Calculated properties

- HfZrO4 (Pc), +1% uniaxial strain along [100]: DFT (PBE) energy relative to the unstrained structure 0.849 meV atom⁻¹, σ (uniaxial, tension positive) 2.288 GPa
- niobium diboride (P6/mmm), at 16 GPa: MS2 electronic density of states near the Fermi level (within about 0.2 eV) 0.320 states/eV per atom, mean Fermi velocity ⟨vF⟩ 8.746 10⁵ m/s
- WMoTeSe₃ (P1), -1% uniaxial strain along [001]: r2SCAN+rVV10 longest Se–neighbour distance in the first coordination sphere 2.542 Å, average strain perpendicular to the loading direction 0.222 %
- Cu₂H (C2/m): DFT (PBE) volume per atom 9 Å³/atom
- Ag₂FCl (R3̄m): DFT (PBE) calculated E_gap 0.0 eV
- CoAg₂ (Fm3̄m): optB88-vdW calculated E_gap 0.0 eV
- Co₃NiSi₈ (C2/m), -3.6% uniaxial strain along [001]: GFN1-xTB (tight binding) energy relative to the unstrained structure 6.940 meV atom⁻¹, σ (uniaxial, tension positive) -4.480 GPa
- RuNi₂Ge (Fm3̄m): RPBE electronic density of states near the Fermi level (within about 0.2 eV) 1.423 states/eV per atom, mean Fermi velocity ⟨vF⟩ 1.623 10⁵ m/s
- wurtzite cadmium sulphide, -1% uniaxial strain along [11-20]: PET-MAD-S 1.6 (machine-learned potential) volume per atom 25 Å³/atom; vs observed: unstrained CdS (P63mc): volume = 25.12 Å³/atom (diffraction)
- Ga₂AlN₃ (Cm): DFT (PBEsol) electron band mass 0.22 m_0
- 3C-SiC (F-43m), -1.5% biaxial strain in the (110) plane: DFT (PBEsol) (remark: without LO-TO splitting) highest phonon wavenumber at q = 0 (without LO–TO splitting) 820 cm-1; vs observed: unstrained SiC (3C (zinc blende), F-43m): highest zone-centre phonon = 797.5 cm⁻¹ (292 K, FTIR reflectance)
- Sc₂AlGaO₆ (Cm), at 8 GPa: DFT (PBEsol) electron band mass 0.62 m_0
- scheelite-type strontium molybdate (I4₁/a), +3% uniaxial strain along [001], other dimensions held: DFT (PBE) energy relative to the unstrained structure 3.256 meV atom⁻¹, σ (uniaxial, tension positive) 2.520 GPa
- YNbO4 (P21): DFT (PBEsol) calculated E_gap 2.6 eV; vs observed: YNbO4 (monoclinic fergusonite, C2/c): band gap = 4.56 eV (powder, 300 K, diffuse reflectance)
- TiWO₄ (Cmmm), on the lattice of TiVO4: hybrid DFT (HSE06) calculated E_gap 0.0 eV
- Ge4SSe2Te (Pm), +3.38% shear strain between [100] and [010]: rev-vdW-DF2 (remark: doubtful) electron band mass 0.22 m_0